First-principles data

compound	space group	method	theoretical band-gap energy [eV]	observed
NiTi11O24	Pmmm	HSE06 hybrid DFT	1.8	-
CsGdO2	P63/mmc	HSE06 hybrid DFT	4.2	-
Cs2TlInF6	Fm-3m	r2SCAN meta-GGA	4.6	-
Sc4Hf3O12	R-3	HSE06 hybrid DFT	6.0	-
ThSiC2	P21/c	HSE06 hybrid DFT	1.5	-
tellurium trioxide	R-3m	HSE06 hybrid DFT	2.3	TeO3 (R-3c): optical gap = 3.1 eV (at an unstated temperature, by diffuse reflectance)
BaInAlO4	P63	HSE06 hybrid DFT	4.4	-
Al2BiSb	I-42d	DD-RSH-CAM with spin-orbit coupling	0.9	-
K3TeF	Pm-3m	QSGW	5.3	-
potassium trifluorostannate(II)	P-1	HSE06 hybrid DFT	4.1	-
Y7Al8ThO24	Pm	r2SCAN meta-GGA	0.1	-
Ba2WO3F4	Cc	HSE06 hybrid DFT	5.3	-
Rb2Li3CuSeS2	C2/m	rev-vdW-DF2	0.9	-
KZn(NH2)2F	C2/c	HSE06 hybrid DFT	4.4	-
BaZn2As2	P-3m1	HSE06 hybrid DFT	0.9	BaZn2As2 (tetragonal ThCr2Si2-type (beta), I4/mmm): band gap = 0.23 eV (ceramic, four-probe dc conductivity)
Ba4Sb6O19	I41/amd	HSE06 hybrid DFT	2.0	-